First-principles data

DFT-r2SCAN predicts that F6 Hg1 Ir1 (space group #148) has a maximum site-projected spin moment of 0.601 μ_B.
DFT (LDA) predicts that Cr1 Zn1 (space group #129) (spins up-up-down-down) has a maximum site-projected spin moment of 0.000 μ_B and a magnetic energy difference ΔE vs. the FM-start calculation of 0.000 meV per Cr atom.
r2SCAN+rVV10 predicts that manganese(II) perrhenate (space group #164) (+0.5% biaxial strain in the (0001) plane) (remark: not the ground state) has a maximum site-projected spin moment of 4.288 μ_B, a strain energy E_s of 0.131 meV/atom and a mean in-plane normal stress in the tension-positive convention of 0.271 GPa.
HSEsol predicts that Ag2 Ce2 O2 S1 Te1 (space group #74) has a maximum site-projected spin moment of 0.958 μ_B.
optPBE-vdW predicts that Mg2 Mn1 O6 Te1 (space group #1) (spins up-up-down) has a maximum site-projected spin moment of 4.362 μ_B and a relative total energy (ferromagnetic start = 0) of -24.56 meV per Mn atom.
DFT-HSE06 gives Cr5 Rb1 S8 (space group #12) (+1.5% biaxial strain in the (001) plane) a maximum site-projected spin moment of 3.097 μ_B.
AM05 predicts that Mn4 Pb1 Se2 Te3 (space group #119) (on the lattice of PbCd4Se2Te3) has a maximum site-projected spin moment of 4.803 μ_B.
PBEsol+U predicts that Cl4 O2 Pu1 Rb2 (space group #12) (+1.6% biaxial strain in the (001) plane) has a maximum site-projected spin moment of 2.357 μ_B.
DFT-HSE06 predicts that Cl6 Ga1 In1 Mn1 (space group #149) (spins ferromagnetic) has a maximum site-projected spin moment of 4.549 μ_B.
DFT (LDA) predicts that Na2MnSnS4 (space group I-4) (on the lattice of Na2MnSnSe4) has a maximum site-projected spin moment of 3.951 μ_B.
DFT-PBEsol predicts that Co1 Ga1 S7 Y3 (space group #173) (spins alternating (0001) planes) has a maximum site-projected spin moment of 1.280 μ_B and an energy difference ΔE relative to the calculation started from ferromagnetic (FM) order of -7.86 meV per Co atom.
DFT-PBEsol predicts that Cd4 Mn1 S4 Se1 (space group #82) (spins alternating (110) planes) has a maximum site-projected spin moment of 4.062 μ_B and an energy relative to the FM-initialized state of -5.68 meV per Mn atom.
HISS gives As2 Fe3 O8 (space group #2) (-1% biaxial strain in the (001) plane) a maximum site-projected spin moment of 3.553 μ_B.
DFT-HSE06 gives Be1 Mn1 Se2 (space group #122) (on the lattice of MgBeSe2) a maximum site-projected spin moment of 4.510 μ_B.
PBEsol+U predicts that Fe2 K6 O5 (space group #8) has a maximum site-projected spin moment of 3.582 μ_B.
DFT-r2SCAN gives iron(III) iodide (space group #162) a maximum site-projected spin moment of 3.851 μ_B.
PBEsol+SOC predicts that elpasolite Cs2KTbCl6 has a maximum site-projected spin moment of 5.721 μ_B and a maximum on-site orbital magnetic moment (absolute value) of 1.335 μ_B.
DFT-r2SCAN predicts that Y2Co2O5 (space group P42/m) has a maximum site-projected spin moment of 0.976 μ_B.
WC gives Ce1 Li3 Sb2 (space group #164) (+3.6% shear strain between [11-20] and [1-100]) a maximum site-projected spin moment of 0.803 μ_B, a strain energy E_s of 3.517 meV/atom and a shearing stress of 1.444 GPa.
MS0 predicts that Mo1 Te8 V1 W2 (space group #156) (-1.5% biaxial strain in the (0001) plane) has a maximum site-projected spin moment of 1.107 μ_B.
DFT-PBEsol gives KTiSe2 (space group C2/c) (on the lattice of RbTiSe2) a maximum site-projected spin moment of 0.816 μ_B.
DFT-HSE06 predicts that TaNb2CrN4 (space group R3m) has a maximum site-projected spin moment of 2.763 μ_B.
DFT-HSE06 gives FeF3 (space group Pm-3m) (spins parallel) a maximum site-projected spin moment of 4.167 μ_B. Experiment gives FeF3 (Fd-3m) an ordered moment of 3.32 μB (for Fe, by neutron scattering).
DFT-r2SCAN gives Mo1 S2 Se4 V2 (space group #156) a maximum site-projected spin moment of 1.102 μ_B.